Simulation summary

Crystal, Symmetry, System, Theory, Remark, Result, expt.
Ti2TaMn, P4/mmm, -, DFT-r2SCAN, -, lattice constant a 2.985 Å; lattice constant c 6.888 Å; density 8.970 g/cm³; mean distance to the nearest neighbour 2.640 Å; shortest distance between two atoms 2.545 Å, -
Pt7Pd, Fm-3m, "substitutional Au impurity at the Pt site (next to 12 Pt), 1 in 28", DFT-r2SCAN, -, lattice constant a 7.879 Å; mean distance from the doped site to its 12 nearest neighbours 2.803 Å; change in volume per atom 0.455 %, -
Y2Ge3, Immm, -, DFT-PBEsol, -, lattice constant a 4.011 Å; lattice constant b 6.315 Å; lattice constant c 8.318 Å, -
ScBi4SbTe9, Cm, -, r2SCAN+D3(BJ), -, lattice constant a 21.06 Å; lattice constant b 4.316 Å; lattice constant c 14.49 Å, -
Ba4PbTe5, I4/mmm, -, DFT-HSE06, -, lattice constant a 4.914 Å; lattice constant c 34.73 Å; density 5.523 g/cm³; mean distance to the nearest neighbour 3.410 Å; mean distance from Ba to its 6 nearest neighbours 3.485 Å, -
TiSi2, P3212, "Zr substituting for Ti, 1 in 9", DFT-r2SCAN, -, lattice constant a 4.746 Å; lattice constant c 6.600 Å; mean distance from the doped site to its 10 nearest neighbours 2.743 Å; change in volume per atom 2.238 %, -
double perovskite strontium aluminum niobate, -, "substitutional Se impurity at the Al site, 1 in 4", DFT-PBEsol, -, lattice constant a 7.837 Å; mean distance from the doped site to its 6 nearest neighbours 2.008 Å; change in volume per atom 2.807 %, -
LaRhSi, P213, "substitutional Sn impurity at the Si site, 1 in 8", DFT-r2SCAN, -, lattice constant a 6.445 Å; mean distance from the doped site to its 3 nearest neighbours 2.570 Å; change in volume per atom 2.500 %, -
Sr3Fe3Si2NbO14, P321, -, DFT-r2SCAN, not the ground state, lattice constant a 8.317 Å; lattice constant c 5.141 Å, "a = 8.256, c = 5.131 Å (295 K, X-ray powder diffraction)"
Zr6GaBi2, P-62m, -, DFT-r2SCAN, -, lattice constant a 7.711 Å; lattice constant c 3.993 Å; density 8.360 g/cm³; mean distance to the nearest neighbour 2.887 Å; shortest distance between two atoms 2.716 Å, -
γ′-trinickel aluminide, Pm-3m, "substitutional Fe impurity at the Ni site, 1 in 24", DFT-r2SCAN, -, lattice constant a 3.533 Å; mean distance from the doped site to its 12 nearest neighbours 2.510 Å; change in volume per atom 0.607 %, -
chalcopyrite magnesium silicon phosphide, I-42d, "substitutional Be impurity at the Mg site, 1 in 10", DFT-r2SCAN, -, lattice constant a 5.638 Å; lattice constant c 10.30 Å; mean distance from the doped site to its 4 nearest neighbours 2.288 Å; change in volume per atom -1.943 %, -
Ca3Ag3As2Sb, P31m, -, DFT-r2SCAN, -, lattice constant a 7.313 Å; lattice constant c 4.361 Å, -
Sc2CuSe, P21/m, -, DFT-r2SCAN, -, lattice constant a 3.724 Å; lattice constant b 3.860 Å; lattice constant c 10.79 Å, -
Rb2HgC4N4, I41/amd, -, DFT-HSE06, -, lattice constant a 13.32 Å, -
TaZn2Al5, C2/m, "substitutional Ni impurity at the Zn site, 25% Ni", DFT-r2SCAN, -, lattice constant a 5.515 Å; lattice constant b 5.373 Å; lattice constant c 8.496 Å; mean distance from the doped site to its 12 nearest neighbours 2.780 Å; change in volume per atom -3.536 %, -
InGa7P2As6, Cmm2, "substitutional Sb impurity at the As site (site 3 of 3), 1 in 12", DFT-r2SCAN, -, lattice constant a 8.060 Å; lattice constant b 8.062 Å; lattice constant c 11.38 Å; mean distance from the doped site to its 4 nearest neighbours 2.585 Å; change in volume per atom 1.557 %, -
B3 magnesium telluride, -, "substitutional Sn impurity at the Te site, 1 in 27", DFT-r2SCAN, -, lattice constant a 6.475 Å; mean distance from the doped site to its 4 nearest neighbours 2.879 Å; change in volume per atom 0.416 %, -
ScAgZrSe4, Imma, -, DFT-HSE06, -, lattice constant a 7.928 Å; lattice constant b 7.981 Å; lattice constant c 11.23 Å, -
Mn2Ge, P63/mmc, "substitutional Ag impurity at the Mn site (11-fold site), 4.17% Ag", DFT-r2SCAN, -, lattice constant a 4.285 Å; lattice constant c 5.351 Å; mean distance from the doped site to its 11 nearest neighbours 2.754 Å; change in volume per atom 3.257 %, -
Mg2Cd2STe3, P1, "substitutional Bi impurity at the Te site (next to 3 Cd and 1 Mg), 1 in 12", DFT-r2SCAN, -, lattice constant a 4.392 Å; lattice constant b 7.815 Å; lattice constant c 7.806 Å; mean distance from the doped site to its 4 nearest neighbours 2.857 Å; change in volume per atom 0.329 %, -
Sc2Al3Ge2, -, "film, in (100) orientation,, about 10 Å thick (on the ordered crystal's own axes)", DFT-PBEsol, -, lattice constant a 3.924 Å; lattice constant b 6.444 Å; mean distance to the nearest neighbour 2.672 Å; height between the outermost atoms 8.290 Å, -
Ta2Co3Al3, P-4m2, -, DFT-PBEsol, -, lattice constant a 3.727 Å; lattice constant c 7.747 Å; density 9.565 g/cm³; mean distance to the nearest neighbour 2.635 Å; mean distance from Co to its 12 nearest neighbours 2.666 Å, -
potassium metatitanate, Cmcm, "substitutional Sr impurity at the K site, 1 in 12", DFT-HSE06, -, lattice constant a 10.04 Å; lattice constant b 6.930 Å; lattice constant c 5.479 Å; mean distance from the doped site to its 5 nearest neighbours 2.533 Å; change in volume per atom -0.603 %, -
Zr6CoIn2, P-62m, "substitutional Hf impurity at the Zr site (13-fold site), 1 in 18", DFT-r2SCAN, -, lattice constant a 8.092 Å; lattice constant c 3.407 Å; mean distance from the doped site to its 13 nearest neighbours 3.215 Å; change in volume per atom -0.229 %, -
AgHg2AlSe4, I-42m, "In substituting for Hg, 1 in 8", DFT-r2SCAN, -, lattice constant a 6.119 Å; lattice constant c 11.65 Å; mean distance from the doped site to its 4 nearest neighbours 2.647 Å; change in volume per atom 0.966 %, -
oP10-iron tetraboride, -, "substitutional P impurity at the B site (6-fold site), 12.5% P", DFT-PBEsol, -, lattice constant a 5.079 Å; lattice constant b 5.485 Å; lattice constant c 2.967 Å; mean distance from the doped site to its nearest neighbour 1.896 Å; change in volume per atom 15.26 %, -
Sc5Ir4In, P4/mmm, -, DFT-r2SCAN, -, lattice constant a 3.135 Å; lattice constant c 18.34 Å; density 10.21 g/cm³; mean distance to the nearest neighbour 2.805 Å; shortest distance between two atoms 2.758 Å, -
Na2CaSnBr6, R3, "substitutional Mg impurity at the Na site (site 2 of 2), 1 in 6", DFT-r2SCAN, -, lattice constant a 7.417 Å; lattice constant c 19.74 Å; mean distance from the doped site to its 6 nearest neighbours 2.725 Å; change in volume per atom -1.413 %, -
Ge2Si, I41/amd, -, DFT-r2SCAN, -, lattice constant a 3.953 Å; lattice constant c 16.73 Å; density 4.404 g/cm³; mean distance to the nearest neighbour 2.405 Å; shortest distance between two atoms other than H 2.405 Å, -
SrRu2O6, P-31m, "substitutional C impurity at the O site, 16.7% C", DFT-r2SCAN, -, lattice constant a 5.297 Å; lattice constant c 5.169 Å; mean distance from the doped site to its 2 nearest neighbours 1.810 Å; change in volume per atom 2.485 %, -
LaScNi4, F-43m, "substitutional Zr impurity at the Sc site, 1 in 4", DFT-r2SCAN, -, lattice constant a 7.097 Å; mean distance from the doped site to its 16 nearest neighbours 2.967 Å; change in volume per atom 0.283 %, -